Compound	Space group	System	measured	Functional	Remark	Result
Nb-Mo-Co compound NbMoCo$_4$	R-3m	neutral molybdenum vacancy, 36-atom supercell	-	HSE12s	-	DOS near E$_F$ (about ±0.4 eV) 0.414 states/eV per atom; spin polarization near E$_F$ 8.47 %; total magnetic moment per cell 51.74 μ_B; largest single-site spin moment (m$_{max}$) 2.300 μ_B
Hf$_2$Ti$_3$C$_2$N$_3$	R-3m	tin atom occupying a hafnium lattice site, substituted fraction x = 1/8	-	DFT-HSE06	-	DOS near E$_F$ (about ±0.4 eV) 0.257 states/eV per atom
UBi2O6	P-3m1	(11-20) surface, 7.8 Å film	-	DFT-HSE06	-	calculated smallest direct gap 2.849 eV
BiAgSF$_2$	Cmcm	-	-	DFT-HSE06	-	calculated band-gap energy 3.26 eV
Ba-Sr-In compound Ba$_3$Sr$_2$In$_4$	P-3m1	(10-11)-oriented surface, film thickness 18.4 Å	-	optPBE-vdW	doubtful: it includes the strain energy of another functional's geometry	surface energy σ 0.65 J m⁻²
Zr2Ru2Ir3Rh	Fmmm	-	-	DFT-PBEsol	-	enthalpy of formation -0.54 eV/atom
lead monoselenide (PbSe)	P6$_3$/mmc	(10-10)-oriented surface, film thickness 7.3 Å	PbSe (Fm-3m): electron affinity = 4.2 eV	r2SCAN+rVV10	-	EA 4.10 eV
V-Ni-Ga compound VNiGa	P6$_3$/mmc	(11-20)-oriented surface, film thickness 8.2 Å	-	PET-OMAD-S (machine-learned potential)	-	surface energy σ 1.99 J m⁻²
magnesium lead sulfide (MgPbS$_2$)	C2/m	(1 0 0)-oriented surface, film thickness 5.6 Å	-	PET-OMat-S (machine-learned potential)	-	surface energy σ 0.11 J m⁻²
LaOH	F-43m	(110) surface, 6.0 Å film	-	r2SCAN+rVV10	-	EA 1.08 eV
strontium lithium copper oxide (SrLiCuO$_2$)	P-4m2	-	-	GW (G0W0 from r2SCAN)	-	calculated band-gap energy 2.92 eV
copper niobium oxide (Cu$_3$Nb$_2$O$_8$)	P-1	nitrogen atom occupying an oxygen lattice site (site 4 of 4), substituted fraction x = 1/16	-	DFT-PBEsol	not the ground state; doubtful: the moment doesn't fit the electron count, so bands are partly filled on this k-mesh	DOS near E$_F$ (about ±0.4 eV) 0.336 states/eV per atom; spin polarization near E$_F$ -4.52 %; total magnetic moment per cell 3.903 μ_B; largest single-site spin moment (m$_{max}$) 0.518 μ_B
Si$_2$CGe	C2	(1 0 0)-oriented surface, film thickness 12.0 Å	-	rMS-RPBEl	doubtful: it includes the strain energy of another functional's geometry	surface energy σ 1.05 J m⁻²
silver orthothiophosphate (Ag$_3$PS$_4$)	Pmn2$_1$	vanadium atom occupying a phosphorus lattice site, substituted fraction x = 1/4	undoped Ag3PS4 (Pmn21): band gap = 2.43 eV (powder, diffuse reflectance)	DFT-HSE06	-	calculated maximum bandgap in the neighbourhood of the Fermi energy 1.853 eV; calculated highest occupied to lowest unoccupied eigenvalue gap 1.853 eV
CdS	R3m	P substituting for S (site 3 of 3), 1 in 12	-	r2SCAN+D3(BJ)-ATM	-	substitution energy E$_{sub}$ 2.69 eV
AlIn$_5$P$_4$Sb$_2$	Cm	-	-	DFT-r2SCAN	-	enthalpy of formation -0.31 eV/atom
barium palladium germanide (BaPdGe$_2$)	R-3m	(10-10)-oriented surface, film thickness 12.4 Å	-	HSE12s	-	work function φ 3.45 eV
calcium rhodium nitride (CaRhN)	P4/mmm	(1 1 0)-oriented surface, film thickness 12.6 Å	-	r2SCAN+SOC	-	DOS near E$_F$ (about ±0.2 eV) 0.373 states/eV per atom
Cu7In6	R-3m	(10-11) surface, 13.3 Å film	-	DFT-HSE06	-	DOS near E$_F$ (about ±0.2 eV) 0.238 states/eV per atom
Mg-Pd-Ga compound MgPd$_6$Ga$_8$	-	film, in (10-11) orientation,, film thickness ~12 Å, plane indexed on the ordered lattice, Al replacing the outermost Ga atoms	-	DFT-HSE06	-	work function φ 4.41 eV
Ti-Nb-Pt compound Ti$_4$Nb$_3$Pt$_2$	P-3m1	(0001)-oriented surface, film thickness 8.4 Å	-	DFT (LDA)	-	DOS near E$_F$ (about ±0.2 eV) 1.890 states/eV per atom
ruthenium iridium silicide (RuIr$_3$Si$_2$)	Pmc2$_1$	-	-	DFT-r2SCAN	-	DOS near E$_F$ (about ±0.4 eV) 0.476 states/eV per atom
BaNCOI	Pnma	(0 0 1)-oriented surface, film thickness 5.9 Å	-	HSE12s	doubtful: it includes the strain energy of another functional's geometry	surface energy σ 0.20 J m⁻²
Rh-Cu-Zn compound RhCu$_4$Zn$_5$	P4/mmm	(1 1 0)-oriented surface, film thickness 4.2 Å	-	BEEF-vdW	doubtful: it includes the strain energy of another functional's geometry	surface energy σ 1.05 J m⁻²